Ni<sub>5</sub>Pt<sub>3</sub> (I-4m2) / r2SCAN / net magnetic moment μ 0.66 μ_B/atom
RhCo<sub>4</sub>Ni (P3m1) / MACE-MPA-0 (machine-learned potential) / lowest zone-center optical phonon frequency (negative if imaginary) 72.19 cm^-1
Mo<sub>2</sub>Ru<sub>3</sub> (P3m1), uniaxially strained by +1.5% along [0001] / PET-OMAD-S (machine-learned potential) / strain energy per atom 3.842 meV atom⁻¹ / tension-positive uniaxial stress 5.772 GPa
thortveitite (Sc2Si2O7) (C2/m), at 5 GPa / rigid-ion Morse (force field) / mean atomic volume 11.3 Å³/atom; vs experimental value: Sc2Si2O7 (C2/m) at ambient pressure: volume 11.47 Å³/atom (diffraction)
CaAgPb2 (P4/nmm) / r2SCAN / elastic constant C<sub>44</sub> 9.06 GPa / Poisson's ratio (Hill) 0.361 / longitudinal sound speed in the polycrystalline material 2.673 km/s / transverse wave speed c<sub>T</sub> in a polycrystalline solid 1.246 km/s / elastic Debye temperature θ<sub>D</sub> 139.8 K
MoW<sub>2</sub>Al<sub>6</sub> (C222) / PBEsol (remark: doubtful: two programs disagree under PBEsol) / extinction coefficient at 589 nm 2.389
CaFeIrGe2 (C2) / PBEsol (remark: doubtful: it relaxed to a cell whose proportions differ from the given one's by over 8%) / mean atomic volume 16.8 Å³/atom
HfGeSi<sub>2</sub>O<sub>8</sub> (P3) / r2SCAN / mean atomic volume 18.6 Å³/atom
Ca3Ag3SbP2 (P-6) / PBEsol / mean atomic volume 20.7 Å³/atom
Zr3RuSi3 (C2/m) / PET-OMat-S (machine-learned potential) / VRH shear modulus G 85.61 GPa / aggregate Young's modulus Y (VRH) 216.3 GPa / Poisson's ratio (Hill) 0.263 / longitudinal sound speed in the polycrystalline material 6.505 km/s / transverse wave speed c<sub>T</sub> in a polycrystalline solid 3.687 km/s / elastic Debye temperature θ<sub>D</sub> 472.0 K
Cu<sub>2</sub>B<sub>2</sub>S<sub>3</sub>Se (C2), C2 atomic arrangement with 42% mixed pairs / r2SCAN / conduction-band effective mass 0.44 m0
Au<sub>3</sub>PTe<sub>2</sub>S<sub>2</sub> (Pc) / PBEsol / mean atomic volume 25.7 Å³/atom